{"formula": "ordered Sn0.125Si0.875C", "sg": "P3m1", "xc": "PET-OMAD-S (machine-learned potential)", "bulk modulus [GPa]": 200}
{"formula": "AlAs2B", "sg": "R3m", "xc": "GGA-PBEsol", "volume [Å³ per atom]": 18.2}
{"formula": "aluminum", "xc": "GGA-PBEsol", "density of states within about 0.2 eV of the Fermi level [states/eV per atom]": 0.391, "mean Fermi velocity [10⁵ m/s]": 14.94, "shear modulus (Hill average) [GPa]": 34.46, "Young's modulus (Hill average) [GPa]": 90.81, "elastic constant C11 [GPa]": 121.7, "elastic constant C12 [GPa]": 63.45, "experimental value": "shear modulus 26.1 GPa (293 K), Young's modulus 72 GPa (fcc, 293 K), C11 106.8 GPa (fcc, single crystal), C12 61 GPa (face-centred cubic, literature experiment)"}
{"formula": "AsIn4PSb2", "sg": "Cm", "case": "biaxially strained by +3% in the (001) plane, cell otherwise fixed", "xc": "PBE+D3(BJ)", "remark": "doubtful", "density of states within about 0.2 eV of the Fermi level [states/eV per atom]": 0.043}
{"formula": "hcp palladium", "xc": "GGA-PBEsol", "volume [Å³ per atom]": 14.7, "experimental value": "Pd (Fm-3m): volume 14.75 Å³/atom (diffraction)"}
{"formula": "GaAl5N6", "sg": "P3m1", "xc": "GW (G0W0 from PBE)", "computed band gap [eV]": 4.98}
{"formula": "Co3Pd2RuSi3", "sg": "Amm2", "xc": "revTPSS", "remark": "doubtful: it includes the strain energy of another functional's geometry", "formation energy [eV per atom]": -0.51}
{"formula": "AsB2N", "sg": "P3m1", "xc": "r²SCAN", "volume [Å³ per atom]": 9.8}
{"formula": "PdSi", "sg": "P6_3/mmc", "xc": "GGA-PBEsol", "volume [Å³ per atom]": 15.4, "experimental value": "PdSi (Pnma): volume 14.51 Å³/atom (diffraction)"}
{"formula": "CsRbSn2Cl6", "sg": "P4/mmm", "case": "at 4 GPa", "xc": "GGA-PBEsol", "lattice constant a [Å]": 5.281, "lattice constant c [Å]": 10.57, "density [g/cm³]": 3.766, "mean distance to the nearest neighbour [Å]": 2.853, "shortest distance from Rb to its first shell of neighbours [Å]": 3.690, "longest distance from Rb to its first shell of neighbours [Å]": 3.734}
{"formula": "edgarbaileyite (Hg6O7Si2)", "case": "uniaxial strain ε = +1% along [010]", "xc": "GGA-PBEsol", "longest distance from Si to its first shell of neighbours [Å]": 1.656}
{"formula": "Ga2AlAs3", "sg": "P-4m2", "case": "+4.5% biaxial strain in the (110) plane, other dimensions held", "xc": "r2SCAN0", "computed smallest direct gap [eV]": 1.738}